Simulation summary

Ga6P5As (P3m1, No. 156) by revPBE => volume 22.1 Å³/atom
anatase-type ZrO2 (I41/amd, No. 141), -2% biaxial strain in the (110) plane by DFT-LDA => volume 13.7 Å³/atom; vs measured: unstrained ZrO2 (P21/c): volume = 11.74 Å³/atom (diffraction)
Pd2Ir2Si3Ge (Pm, No. 6) by PET-OMat-S (machine-learned potential) => E_form -0.57 eV/atom
3R delafossite YCuO2 by r2SCAN meta-GGA => volume 15.3 Å³/atom
NiSi2 (Fm-3m) by DFT (PBE) (remark: without LO-TO splitting) => highest Γ-point phonon frequency 313 cm-1
Sn2Hg3MgSe8 (C2, No. 5) by HSE06@PBE => computed Eg^dir 1.095 eV
cubic TiBaO3, started as Pm-3m by DFT (PBEsol) => E_form -3.22 eV/atom; vs measured: TiBaO3 (P4mm): formation enthalpy = -1659.8 kJ/mol (298 K)
NaK2SbCl6 (Fm-3m, No. 225) by optB88-vdW => computed Eg^dir 3.292 eV